1. CoNi₅Pd₂ (R3m, no. 160): EAM (force field) shear modulus (Hill average) 59.71 GPa, Young's modulus (Hill average) 158.9 GPa, elastic constant C11 256.0 GPa, elastic constant C12 116.3 GPa, elastic constant C13 98.01 GPa, elastic constant C33 271.1 GPa
2. Al₃Hf₃NiPt₂ (P-62m, no. 189), (10-10) face, 12.2 Å film: MACE-MPA-0 (machine-learned potential) surface energy 1.9 J/m2
3. AgSi₂SrZn (I-4m2, no. 119), (100) face, 6.4 Å film: HSE density of states within about 0.2 eV of the Fermi level 0.336 states/eV per atom
4. Mo₆V (R-3m, no. 166), (0001) face, 18.8 Å film: HSE work function 4.0 eV
5. Pb₃SrTe₄ (Cmmm, no. 65), neutral v_Te center (next to 5 Pb and 1 Sr), 32-atom cell: r²SCAN mean outward shift of the defect site's first shell of neighbours -0.115 Å, largest shift of a host atom 0.565 Å
6. AcBi₂KLi₂ (P-3m1, no. 164), Cd_Li center, 1 in 8: rev-vdW-DF2 (remark: doubtful: it includes the strain energy of another functional's geometry) substitution energy 0.9 eV
7. cadmium carbodiimide (C2/m, no. 12): GGA-PBEsol volume 13 Å³/atom; vs measured: CdCN2 (R-3m): volume = 13.10 Å³/atom (diffraction)
8. Br₆Ca₂Hg (C2/m, no. 12), two-dimensional (2D) nanosheet, 4 layers: HSE06+D3(BJ) calculated smallest direct gap 3.145 eV